Calculated properties

We ran r2SCAN+U on La3PrFe4O12 (Pm) (remark: 4f moments left out) and found that its site magnetic moment (max.) is 3.93 μB, its saturation magnetic polarisation Js is 0.00 T and its energy gain of the FM state over the most stable alternative spin configuration is -238 meV per magnetic atom.

We ran r2SCAN+rVV10 on rucklidgeite (PbBi2Te4) and found that its net magnetic moment μ is 0.00 μB per atom.

We ran r²SCAN on BaCaSiO4 (P3) and found that its net magnetic moment μ is 0.00 μB per atom.

When CoFe4GaO8 (R3m) is calculated with r2SCAN+U, the calculated minimum direct band gap is 0.44 eV.

When EuCuAs (I41md) is calculated with GGA-PBE, the E_form is -0.84 eV/atom.

When Na2NiScO4 (P-1) (double counting: following, kelvin: 600) is calculated with PBEsol+DMFT at 600 K, paramagnetic, the paramagnetic DFT+DMFT gap is 0.4 eV, the largest dynamically screened local magnetic moment along a single axis in the paramagnetic phase (DMFT) is 1.0 μB and the maximum root-mean-square z component of the instantaneous local moment in DMFT is 1.37 μB.

We ran HSE06 on Ba2PtSn (Cmcm) and found that its theoretical density is 7.17 g/cc.

We ran PBEsol, at 300 K with vibrations on Gd2Ir5Be2Sn (P4/mbm) and found that its vibrationally corrected PBEsol equilibrium volume at 300 K is 15.53 Å3/atom.

When KCuTe (P-6m2) is calculated with r²SCAN, the cell volume per atom is 28.8 Å3/atom. Measurements on KCuTe (P63/mmc) find a volume of 28.57 Å³/atom (diffraction).

We ran GGA-PBE on ScTaIr4Pt2 (P4/mmm) and found that its E_form is -0.74 eV/atom.

When phenakite-type dilithium tetrafluoroberyllate is calculated with r2SCAN+rVV10, the calculated band-gap energy is 8.46 eV.

We ran r2SCAN+U fit to orders, Monte Carlo on potassium trifluoroferrate(II) (KFeF3) (Cmmm) and found that its Néel temperature TN from a fit to the energies of magnetic orderings is 116 K. When KFeF3 (cubic perovskite) is measured, the Néel temperature is 115 K.

When CoO2 (Pnnm) is calculated with r2SCAN+U, the site magnetic moment (max.) is 0.36 μB, the saturation magnetic polarisation Js is 0.47 T, the absolute value of the spin polarization at EF is 100 % and the energy gain of the FM state over the most stable alternative spin configuration is 27.4 meV per magnetic atom.

We ran r2SCAN+rVV10 on CuAuS (Cmcm) and found that its bulk modulus K is 71 GPa.

When CrRh (Pmma) is calculated with r²SCAN, the site magnetic moment (max.) is 2.76 μB, the saturation magnetic polarisation Js is 0.00 T, the absolute value of the spin polarization at EF is 0.0 % and the energy gain of the FM state over the most stable alternative spin configuration is -463 meV per magnetic atom.

When PdAuHg (P4mm) is calculated with r²SCAN (remark: the crystal is unstable), the −ΔE for reaction with S(s) is 1.04 eV/atom.